First-principles data

Task: estimate the r²SCAN result for tetragonal GaVO4 (gallium vanadate) [I-4].
Answer: C33 38.89 GPa, C44 4.07 GPa, VRH Poisson's ratio 0.133, vL (polycrystal) 2.856 km/s, speed of sound (shear waves, polycrystal) 1.859 km/s and θD from elastic constants 225.6 K

Task: estimate the HISS result for rhombohedral CsRbSrS2O8 [R3m].
Answer: calculated band gap Eg 8.59 eV

Q: What does PBEsol+SOC give for tetragonal Sc5Co4Ni [P4/mmm] (+2.4% uniaxial strain parallel to [100])?
A: The net spin moment is 0.11 μB/atom.

Task: estimate the optB88-vdW result for orthorhombic La2PdIrAl4 [Amm2] (remark: doubtful: it includes the strain energy of another functional's geometry).
Answer: E_form -0.78 eV/atom

Task: estimate the TPSS result for monoclinic ordered AgBr0.5Cl1.5 [Pm].
Answer: density of states within about 0.4 eV of the Fermi energy 0.652 states/eV per atom

Task: estimate the PET-OMat-S (machine-learned potential) result for tetragonal HfTiZnCu [P4mm].
Answer: C44 76.10 GPa, VRH Poisson's ratio 0.336, vL (polycrystal) 4.267 km/s, speed of sound (shear waves, polycrystal) 2.121 km/s and θD from elastic constants 279.0 K

Task: estimate the LDA result for rhombohedral LaAlIn2O6 [R-3] (remark: without LO-TO splitting).
Answer: highest phonon wavenumber at q = 0 (without LO–TO splitting) 611 cm⁻¹

Q: What does HSE06 give for InGa3AsSb3 [Cm] (at 1.5 GPa)?
A: The density of states within about 0.2 eV of the Fermi energy is 0.342 states/eV per atom.

Q: What does PBEsol give for orthorhombic SrGa2Se2Te2 [Cccm]?
A: The cell volume per atom is 29.3 A^3/atom.

Task: estimate the MACE-MPA-0 (machine-learned potential) result for triclinic Ti4Ta4CrMo [P-1].
Answer: cell volume per atom 16.7 A^3/atom

Task: estimate the r²SCAN result for monoclinic Sn2Ge3Se6 [C2].
Answer: mean Sn–neighbor distance (6 nearest neighbors) 2.848 Å and mean Ge–neighbor distance (6 nearest neighbors) 2.846 Å

Q: What does PBEsol give for rhombohedral ordered Mg0.25Hg0.75S0.5Te0.5 [R3m] (+1% (0001) biaxial strain)?
A: The energy relative to the unstrained structure is 1.373 meV atom⁻¹ and the average in-plane stress (σxx + σyy)/2 (tensile > 0) is 0.740 GPa.

Task: estimate the PET-MAD-S 1.6 (machine-learned potential) result for orthorhombic ordered In0.25Al0.75P0.5Sb0.25As0.25 [Amm2].
Answer: cell volume per atom 24.4 A^3/atom

Q: What does LDA give for monoclinic CaGaH5 [P21]?
A: The calculated direct band gap is 2.329 eV.

Task: estimate the MS0 result for LaAg2Si2 [Fmmm].
Answer: cell volume per atom 19.3 A^3/atom
In the lab, LaAg2Si2 (I4/mmm) shows a volume of 19.63 Å³/atom (diffraction).

Q: What does r²SCAN give for NaLiMgSe2 [P3m1]?
A: The cell volume per atom is 22.2 A^3/atom.

Task: estimate the PBEsol result for PbCd3Se3S [Cm] (remark: doubtful).
Answer: hole effective mass mh* harmonically averaged over directions 0.955 mₑ

Q: What does PET-MAD-S 1.6 (machine-learned potential) give for GaAlBP3 [Imm2]?
A: The cell volume per atom is 17.2 A^3/atom.

Q: What does HSE06 give for Ag2HgSnSe2S2 [C2]?
A: The E_form is -0.33 eV/atom.

Q: What does PET-MAD-S 1.6 (machine-learned potential) give for cubic BaZrO3 [Pm-3m] (+4.5% shear strain between [110] and [001])?
A: The energy relative to the unstrained structure is 8.158 meV atom⁻¹ and the shearing stress is 3.914 GPa.

Task: estimate the evGW0@r2SCAN result for trigonal GaGeIO6 [P312] (cell parameters taken from GaPbIO6).
Answer: calculated band gap Eg 3.74 eV

Task: estimate the LDA result for orthorhombic K2CuI [Cmcm].
Answer: lowest q = 0 optical phonon frequency ν_opt (minus sign if imaginary) 13.75 cm⁻¹

Task: estimate the PBEsol result for tetragonal KAg2SbSe4 [I-42m] (-0.5% (100) biaxial strain).
Answer: lowest q = 0 optical phonon frequency ν_opt (minus sign if imaginary) -25.44 cm⁻¹

Q: What does MACE-MPA-0 (machine-learned potential) give for wurtzite cadmium sulfide [P63mc] (+1% uniaxial strain parallel to [0001])?
A: The energy relative to the unstrained structure is 0.544 meV atom⁻¹ and the axial stress under uniaxial loading (tensile positive) is 0.670 GPa.